Crystal & Symmetry & Case & experiment & Functional & Remark & Result \\
\hline
CoRuO$_3$ & R3c & - & - & PBE & not the ground state & average volume per atom 10.3 Å³ per atom \\
YScN$_2$ & R$\bar{3}$m & - & - & LDA & - & lattice parameter a 3.274 Å; c lattice constant 16.04 Å; density ρ 5.415 g/cm3; average distance from each atom to its closest neighbor 2.292 Å; mean bond length at the Sc site for 6-fold coordination 2.269 Å \\
cobalt monoboride (CoB) & Cmcm & - & - & PET-OMat-S (machine-learned potential) & - & formation enthalpy -0.37 eV/atom \\
PdPtTe$_2$ & P2$_1$/m & - & - & LDA & - & density of states N(E) averaged over approximately E$_F$ ± 0.4 eV 0.490 states/eV per atom \\
Hf$_3$Zr$_3$C$_2$N$_2$ & Pm & periodic 1/1 multilayer & - & PBEsol & - & density of states N(E) averaged over approximately E$_F$ ± 0.4 eV 0.499 states/eV per atom \\
Ca$_2$SrMgSi$_2$ & Pmc2$_1$ & periodic 1/1 multilayer & - & PET-OMat-S+D3(BJ) (machine-learned potential) & - & elastic-constant Debye temperature T$_D$ 351.1 K \\
TaWN$_2$ & P$\bar{6}$m2 & - & - & PW91 & - & density of states N(E) averaged over approximately E$_F$ ± 0.4 eV 0.401 states/eV per atom \\
HfZrCN & C2/m & 1 + 1 superlattice & - & r2SCAN+rVV10 & doubtful: it includes the strain energy of another functional's geometry & formation enthalpy -1.67 eV/atom \\
indium monosulfide (InS) & - & 2D sheet & - & rVV10 & - & formation enthalpy -0.55 eV/atom \\
2H-barium manganite & P6$_3$/mmc & - & ordered moment = 1.31 μB (for Mn, 1.7 K, neutron powder diffraction) & LDA & not the ground state & maximum site-projected spin moment 2.575 μ_B \\
In$_3$GaTeSeS$_2$ & P3m1 & periodic 1/1 multilayer & - & LDA & - & m$_e$* 0.10 m0 \\
BiSbSe$_2$Te & - & 2D sheet, parallel-stacked bilayer, Se on top of Sb & - & PBEsol+D3 & - & IP 5.38 eV \\
NaAgTe & P4/nmm & - & - & MS2 & doubtful: it includes the strain energy of another functional's geometry & formation enthalpy -0.56 eV/atom \\
Mg$_2$ZnCuO$_4$ & P$\bar{6}$m2 & periodic 1/1 multilayer & - & PW91 & - & density of states N(E) averaged over approximately E$_F$ ± 0.4 eV 0.209 states/eV per atom; degree of spin polarisation around E$_F$ -51.41 %; maximum site-projected spin moment 0.571 μ_B \\
ordered In$_{0.5}$Ga$_{0.5}$Se & - & 2D sheet, two monolayers stacked with a 180° twist, selenium over hollow sites & - & PBEsol+D3(BJ) & doubtful & IP 5.20 eV \\
Rb$_4$KNaAu$_2$O$_2$ & P4/mmm & periodic 2/2 multilayer & - & HSE06@PBE & - & computed energy band gap 1.65 eV \\
Ru$_4$Ir$_2$CoNi & Pmmn & periodic 2/2 multilayer & - & PBE & - & density ρ 14.20 g/cm3; average distance from each atom to its closest neighbor 2.623 Å; lattice parameter a 3.719 Å; lattice constant b 7.664 Å; c lattice constant 7.437 Å; mean bond length at the Co site for 12-fold coordination 2.648 Å \\
Nb$_2$Mo$_2$W$_2$IrPt & P1 & periodic 2/2 multilayer & - & LDA & - & density of states N(E) averaged over approximately E$_F$ ± 0.4 eV 1.014 states/eV per atom \\
Ti2Ni2SiGe & R3m & 2 + 2 superlattice & - & PBEsol & - & formation enthalpy -0.78 eV/atom \\
LaThZn4 & Pmma & 2 + 2 superlattice & - & LDA & - & density of states N(E) averaged over approximately E$_F$ ± 0.4 eV 0.939 states/eV per atom \\
cobalt dioxide (CoO$_2$) & - & 2D sheet, bilayer, 180° twist, O on top of O & - & HSE03 & - & maximum site-projected spin moment 1.137 μ_B \\
TaNbCN & P3m1 & periodic 2/2 multilayer & - & SevenNet-0 (machine-learned potential) & - & formation enthalpy -0.76 eV/atom \\
Fe2PdNi & P4/mmm & - & - & PET-OMat-S (machine-learned potential) & - & average volume per atom 12.5 Å³ per atom \\
ferroelectric lithium niobate & R3c & - & a = 5.148, c = 13.863 Å (trigonal, 298 K), density = 4.64 g/cm³ (298 K) & PBEsol & - & lattice parameter a 5.133 Å; c lattice constant 13.81 Å; density ρ 4.673 g/cm3; average distance from each atom to its closest neighbor 1.917 Å; mean bond length at the Nb site for 6-fold coordination 1.997 Å \\